Computed values

HfZr$_{4}$Ti$_{3}$Si$_{8}$ (space group Pm) | LAK | density of states within about 0.4 eV of the Fermi level: 0.310 states/eV per atom
Ti2MnOs (space group Fm-3m), at 1.5 GPa | SevenNet-0 (machine-learned potential) | volume: 14 Å³/atom
Pb$_{2}$HfTiO$_{6}$ (space group Fm$\bar{3}$m), +2.4% [110] uniaxial strain, lateral dimensions fixed | r²SCAN | mean distance to the nearest neighbour: 2.139 Å | shortest distance from Pb to its first shell of neighbours: 2.742 Å | longest distance from Pb to its first shell of neighbours: 2.988 Å
buetschliite (K$_{2}$CaC$_{2}$O$_{6}$), -3% biaxial strain in (10$\bar{1}$0), no Poisson relaxation | GGA-PBEsol | mean distance to the nearest neighbour: 1.643 Å | shortest distance from K to its first shell of neighbours: 2.739 Å | longest distance from K to its first shell of neighbours: 2.909 Å
IrRh$_{4}$Al$_{5}$ (space group P4/m) | PET-OMat-S (machine-learned potential) | elastic constant C44: 110.5 GPa | Poisson's ratio (Hill average): 0.293 | longitudinal speed of sound in a polycrystal: 5.965 km/s | transverse speed of sound in a polycrystal: 3.227 km/s | elastic Debye temperature: 449.8 K
Cs$_{3}$VF$_{8}$ (space group P6$_{3}$mc) | PBE+U | largest spin moment on one atom: 0.000 μB
CoAu$_{2}$Cu (space group C2/m), biaxially strained by +2% in the (100) plane | RPBE | volume: 16 Å³/atom
LiI (space group P63mc) | GGA-PBEsol | density: 3.495 g/cm³ | mean distance to the nearest neighbour: 2.743 Å | lattice constant a: 4.495 Å | lattice constant c: 7.268 Å | mean distance from the I site to its 4 nearest neighbours: 2.744 Å [measured: LiI (Fm-3m): density = 4.06 g/cm³ (298 K); LiI (P63mc): a = 4.514, c = 7.311 Å (film, X-ray diffraction)]
In$_{2}$PAs (space group P$\bar{4}$m2) | revTPSS | volume: 27 Å³/atom
TiPb$_{2}$C$_{3}$ (space group P3m1) | GGA-PBEsol | density: 8.579 g/cm³ | mean distance to the nearest neighbour: 2.022 Å | lattice constant a: 3.019 Å | lattice constant c: 12.22 Å | mean distance from the Pb site to its first shell of neighbours: 2.970 Å
Li$_{2}$ZrMn$_{3}$O$_{8}$ (space group Cc) | PBE+U | largest spin moment on one atom: 3.850 μB
TaVS5 (space group P2/m), at 6 GPa | GGA-PBE | calculated band gap: 0.0 eV